According to DFT-HSE06, UBa2Na2O2S4 (space group #2) (+1.2% strain applied along the [001] axis) has an average volume per atom of 23.6 Å³/atom. In experiments on unstrained UBa2Na2O2S4 (P-1), the volume is 22.92 Å³/atom (100 K, diffraction).
According to optB88-vdW, Sn2In3Cu2 (space group #12) (remark: doubtful: it includes the strain energy of another functional's geometry) has a ΔH_f of 0.13 eV/atom.
According to PET-OMAD-S (machine-learned potential), InNb8 (space group #139) (remark: without LO-TO splitting) has a highest phonon wavenumber at q = 0 (without LO–TO splitting) of 197 cm-1.
At the DFT-PBEsol level, CdCu2SiSe2Te2 (space group #42) (-1.5% biaxial strain parallel to (100)) shows an average volume per atom of 24.2 Å³/atom.
According to DFT-HSE06, Fe3Pt2Pd (space group P4/mmm) (spins parallel) has a DOS near E_F (about ±0.4 eV) of 0.422 states/eV per atom, a spin polarisation of the electronic states near the Fermi level of -49.32 % and a max. atomic spin moment m_s of 3.441 Bohr magnetons.
At the DFT-PBEsol level, Rh3MnSc2 (space group #164) shows a calculated band gap of 0.00 eV.
According to DFT-PBEsol, TaTi5 (space group #189) (-2.4% strain applied along the [0001] axis) has a calculated band gap of 0.00 eV.
At the EV93 level, Pb3Ge6C (space group #160) (same cell size and shape as Sn3Ge6C) shows a DOS near E_F (about ±0.2 eV) of 0.310 states/eV per atom.
At the DFT-PBEsol level, L12 Co3Pt (-0.8% biaxial strain parallel to (110)) shows a DOS near E_F (about ±0.2 eV) of 1.208 states/eV per atom, a mean magnitude of the group velocity on the Fermi surface of 3.070 10⁵ m/s, a spin polarisation of the electronic states near the Fermi level of -63.38 %, a max. atomic spin moment m_s of 1.719 Bohr magnetons, an element-resolved orbital moment for the most magnetic element of 0.069 Bohr magnetons and an E_strain of 2.440 meV per atom.
According to DFT-PBEsol, NiTi (space group P31m) has a DOS near E_F (about ±0.4 eV) of 1.171 states/eV per atom and a max. atomic spin moment m_s of 0.002 Bohr magnetons.
At the r²SCAN+D3(BJ) level, C3F6 (space group #2) (at p = 1 GPa) shows a longest F–X distance (X = first-shell neighbor) of 1.348 Å and a volume strain ε_V of -7.213 %.
According to GW (G0W0@PBE), Ga4Pb4GeS12 (space group #114) (+3.6% biaxial strain parallel to (001)) has a calculated min. direct gap of 3.188 eV. Measurements on unstrained Ga4Pb4GeS12 (tetragonal, P-421c) find a band gap of 2.35 eV (approximate).
At the MACE-MPA-0 (machine-learned potential) level, Ru2MnTi (space group #123) (remark: without LO-TO splitting) shows a highest phonon wavenumber at q = 0 (without LO–TO splitting) of 262 cm-1.
At the DFT-r2SCAN level, Ba3SiAlSn2 (space group Imm2) shows a crystallographic density D_x of 4.824 g/cm^3, a mean NN distance of 3.030 Å, an a of 4.544 Å, a b-axis lattice constant of 5.235 Å, a unit-cell edge length c of 20.39 Å and a ⟨d⟩ from the Si site to its 3 NNs of 2.646 Å.
According to HSEsol, Al2Ga4PSb5 (space group #156) (+0.75% strain applied along the [1-100] axis) has a calculated band gap of 0.35 eV.
At the DFT-PBEsol level, Pt7PdW2Mo2 (space group #25) shows a DOS near E_F (about ±0.4 eV) of 0.551 states/eV per atom.
At the DFT-r2SCAN level, Zn2Pd2La (space group #139) shows a DOS near E_F (about ±0.2 eV) of 0.461 states/eV per atom.
At the SevenNet-l3i5 (machine-learned potential) level, Ga2NdSb (space group #123) shows an elastic constant C44 of 20.48 GPa, a VRH Poisson's ratio of 0.360, a polycrystalline longitudinal sound velocity of 3.285 km s⁻¹, a polycrystalline transverse sound velocity of 1.536 km s⁻¹ and a Debye temperature Θ_D from the average sound velocity of 178.9 K.
According to r²SCAN+D3(BJ), SnPt2S2Se4 (space group P3m1) (-2.4% uniaxial strain along [1-100]) has an average volume per atom of 21.7 Å³/atom.
At the DSH level, silica (space group #182) (-2.4% strain applied along the [11-20] axis) shows a photon energy at which the absorption coefficient reaches 10 μm⁻¹ of 12.63 eV, a spectral reflectance at 589 nm of 2.358 %, an index of refraction n for 589 nm light of 1.363, an Im(ñ) at 589 nm of 0.000, an index of refraction n for 193 nm light of 1.402 and an Im(ñ) at 193 nm of 0.000. Experiment gives unstrained SiO2 (amorphous, fused silica glass) a refractive index of 1.458 (at 589 nm).
At the DFT (LDA) level, tungsten diselenide (space group #31) (at p = 8 GPa) shows a DOS near E_F (about ±0.4 eV) of 0.284 states/eV per atom.
At the PET-MAD-S 1.6 (machine-learned potential) level, SnMg2Pb2Se5 (space group #160) shows a bulk modulus K of 54 GPa.
According to MS-PBEl, chromium(II) sulfide (space group #194) (remark: not the ground state) has an average volume per atom of 16.8 Å³/atom. In experiments on CrS (P63/mmc), the volume is 14.81 Å³/atom (diffraction).
According to DFT-r2SCAN, ordered Mo0.5W0.5Si2 (space group #129) has an average volume per atom of 13.4 Å³/atom.
According to HSE03, CoFe5 (space group Amm2) (on the lattice of CoNi5) has a calculated band gap of 0.00 eV.
According to r²SCAN+D3(BJ)+SOC, W5Ta (space group #12) has a DOS near E_F (about ±0.2 eV) of 0.327 states/eV per atom.
At the DFT-HSE06 level, Nb6Al2MgC3 (space group #8) (Cm-ordered, unlike-pair fraction 33%) shows a calculated band gap of 0.00 eV.
According to DFT-HSE06, fct PtCo has a DOS near E_F (about ±0.2 eV) of 0.391 states/eV per atom, a spin polarisation of the electronic states near the Fermi level of -44.59 % and a max. atomic spin moment m_s of 2.311 Bohr magnetons. In the lab, PtCo (P4/mmm) shows an ordered moment of 1.7 μB (for Co, on a powder).
According to DFT-HSE06, YLaCN2O2 (space group #156) has an average volume per atom of 15.2 Å³/atom.
According to DFT-r2SCAN, rubidium calcium hydride (space group #221) (+0.8% biaxial strain parallel to (001)) has a calculated band gap of 3.77 eV.
According to AM05, PbLi2GeSe4 (space group #121) (remark: doubtful) has a CBM effective mass of 0.33 m_0.
At the GLLB-SC level, zinc sulphide (space group #156) (-0.8% biaxial strain parallel to (11-20)) shows a calculated min. direct gap of 3.688 eV. Experiment gives unstrained ZnS (sphalerite, F-43m) a band gap of 3.6 eV.